Calculated properties

crystal & space group & case & theory & volume [Å³ per atom] & experiment \\
\hline
SnSi$_{3}$ & P3m1, trigonal & under biaxial strain of -0.8% in the (0001) plane & GFN1-xTB (tight binding) & 23.9 & - \\
rock-salt ZrN & - & under biaxial strain of +1.2% in the (001) plane & r2SCAN & 12.3 & unstrained ZrN (Fm-3m): volume 11.99 Å³/atom (diffraction) \\
MgHgS2 & P-4m2 & +2% biaxial strain in the (001) plane & SevenNet-l3i5 (machine-learned potential) & 25.3 & - \\
RhAgO$_{2}$ & R-3m, rhombohedral & - & r2SCAN & 11.9 & - \\